## gamma-MoNi3
PET-OMAD-S (machine-learned potential) results
average volume per atom: 11.4 Å^3/atom
measured: volume 11.90 Å³/atom (diffraction)

## NbMnGe4 [C2/m]
MACE-MPA-0 (machine-learned potential) results
average volume per atom: 15.9 Å^3/atom

## Ga2ScAlO6 [P1]
MACE-MPA-0 (machine-learned potential) results
average volume per atom: 11.2 Å^3/atom

## Au2AlGa3 [Pn-3m]
GGA-PBE results
average volume per atom: 19.6 Å^3/atom

## TaGeSi [P3212]
GGA-PBE results
average volume per atom: 15.5 Å^3/atom

## Na3LiH4 [Pm-3m]
PET-OMAD-S (machine-learned potential) results
average volume per atom: 12.5 Å^3/atom

## 2H-LiNbS2
GGA-PBEsol results
average volume per atom: 15.4 Å^3/atom
measured: volume 15.49 Å³/atom (diffraction)

## ZrNBr [Pmmn]
r2SCAN+D3(BJ) results
average volume per atom: 21.5 Å^3/atom
measured: volume 21.37 Å³/atom (diffraction)

## RuCuAl4 [R-3m]
PET-OMat-S (machine-learned potential) results
average volume per atom: 16.6 Å^3/atom

## LiAlSiGeO6 [C2]
rigid-ion Morse (force field) results
average volume per atom: 10.3 Å^3/atom

## TiGe3O8 [P3m1]
GGA-PBEsol results
average volume per atom: 21.7 Å^3/atom

## TiMo4 [Fmmm]
PET-OMAD-S (machine-learned potential) results
average volume per atom: 15.3 Å^3/atom

## BaSr3Zr2Sn2O12 [I4mm]
r²SCAN results
average volume per atom: 14.0 Å^3/atom

## Mg3Cd5Hg2S2Se8 [Pm]
GGA-PBEsol results
average volume per atom: 27.0 Å^3/atom

## zincblende BeS
optB88-vdW results
average volume per atom: 14.5 Å^3/atom

## CuAu-I GaAlAs2
r2SCAN+D3(BJ)-ATM results
average volume per atom: 22.6 Å^3/atom